Calculated properties

Q: What does LDA give for a neutral missing N atom (VN) in wurtzite AlN [P6_3mc] (periodic cell with 36 atoms) (remark: doubtful: the moment doesn't fit the electron count, so bands are partly filled on this k-mesh)?
A: The total spin moment m_s of the cell is 0.558 μB and the highest spin moment of any atom is 0.131 μB.

Task: estimate the LDA result for the (111) surface of NiSi2 [Fm-3m] (12.4 Å film).
Answer: electron work function 4.65 eV
As measured, NiSi2 (Fm-3m) has a work function of 5.03 eV.

Task: estimate the PBEsol result for Zr at the Sc position (ZrSc) (site 2 of 2) in Sc6CdIn [P-6m2] (1 out of 18) (remark: doubtful: the average over energy may be far from the value at the Fermi level itself, and can even change the other way).
Answer: average DOS within approximately ±0.4 eV of the Fermi level 1.357 states/eV per atom

Q: What does r²SCAN give for Sc4O3SeS2 [C2]?
A: The formation energy is -2.72 eV per atom.

Q: What does PET-OMat-S (machine-learned potential) give for TiAlAs [Fdd2]?
A: The G_Hill is 72.84 GPa, the polycrystalline Young's modulus (Hill) is 178.6 GPa, the ν_H is 0.226, the polycrystalline longitudinal sound velocity is 6.302 km/s, the speed of sound (shear waves, polycrystal) is 3.749 km/s and the elastic Debye temperature θ_D is 490.4 K.

Task: estimate the revPBE result for Pt at the Ru position (PtRu) in TaRu2Al [P4/mmm] (1 out of 16).
Answer: average DOS within approximately ±0.4 eV of the Fermi level 0.371 states/eV per atom

Task: estimate the r²SCAN result for Ru5Rh [Pmm2].
Answer: average DOS within approximately ±0.4 eV of the Fermi level 0.847 states/eV per atom

Q: What does PBEsol give for a (11-20) slab of GeSi2C2Sn [P3m1] (film thickness 5.2 Å)?
A: The VBM depth below vacuum is 4.56 eV.

Q: What does PBEsol give for the (0001) surface of dhcp Al [P63/mmc] (4.7 Å film)?
A: The calculated E_g is 0.00 eV.
Measurements on bulk Al (phase not stated) find a band gap of 0 eV (a metal, no gap).

Q: What does LDA give for a 2D slab of alpha-GeS (4 layers thick)?
A: The cleavage energy E_cl is 0.58 J/m2.

Q: What does MACE-MPA-0 (machine-learned potential) give for a neutral Ta vacancy (3-fold site) in Ta2Nb2C3 [R3m] (28-atom cell, from the pure elements)?
A: The E_f is 4.20 eV.

Task: estimate the PBEsol result for a (11-20) slab of HfTaN2 [P-6m2] (film thickness 6.0 Å).
Answer: surface energy 2.68 J/m2

Task: estimate the PBE result for Sn2CGe [R3m] (remark: doubtful: it includes the strain energy of another functional's geometry).
Answer: formation energy 0.66 eV per atom

Task: estimate the PBE+D3 result for the (10-10) surface of wurtzite CdS [P63mc] (10.9 Å film).
Answer: conduction band minimum below the vacuum level 4.49 eV
In the lab, CdS (P63mc) shows an electron affinity of 4.66 eV (photoemission ionisation energy minus band gap).

Q: What does LDA give for the (110) surface of zinc-blende InP [F-43m] (8.2 Å film)?
A: The surface energy is 0.78 J/m2.
When it is measured, the surface energy is 0.86 J/m² ((110) face, fracture surface energy).

Q: What does PBE give for the (001) surface of B20 MnSi [P213] (9.0 Å film)?
A: The electron work function is 4.27 eV.